With PBE, we obtain for monoclinic Al$_{2}$GaN$_{3}$ [Pm] (remark: doubtful: it includes the strain energy of another functional's geometry) a formation energy of -1.07 eV per atom. With PET-OMat-S (machine-learned potential), we obtain for monoclinic CoAsP [P2$_{1}$] (-3.6% biaxial strain in the (001) plane) an atomic volume of 13.7 Å3/atom. Calculations on rhombohedral yttrium oxide [R$\bar{3}$c] with MS2 yield a computed E$_{g}$^dir of 4.838 eV. Experimentally, Y2O3 (bixbyite, Ia-3) has a band gap of 5.5 eV. Calculations on tetragonal ordered Mo$_{0.5}$W$_{0.5}$O$_{3}$ [P4mm] (-2.4% biaxial strain in the (001) plane) with LDA yield a total energy per atom referenced to zero strain of 20.92 meV per atom and an average in-plane stress (tensile positive) of -9.989 GPa. With PBEsol+SOC, we obtain for hexagonal La$_{2}$Ni$_{2}$I [P$\bar{6}$m2] (-0.75% biaxial strain in the (11-20) plane) a mean density of states in a window of roughly ±0.2 eV centred on E$_{F}$ of 0.926 states/eV per atom. With PBE, we obtain for trigonal CdMgSSe [P3m1] (+1.5% biaxial strain in the (11-20) plane) a lattice constant a of 4.247 Å, a unit cell dimension c of 13.89 Å, a calculated density of 3.849 g/cm³, an average nearest-neighbor distance of 2.574 Å, a shortest Cd nearest-neighbour distance of 2.578 Å and a first-shell Cd bond distance (max.) of 2.648 Å. With PBEsol, we obtain for orthorhombic ThMoB$_{4}$ [Cmmm] a lowest q = 0 optical phonon frequency ν$_{opt}$ (minus sign if imaginary) of 131.0 1/cm. With PET-OMAD-S (machine-learned potential), we obtain for Sn3C2Ge [P63mc] an atomic volume of 19.4 Å3/atom.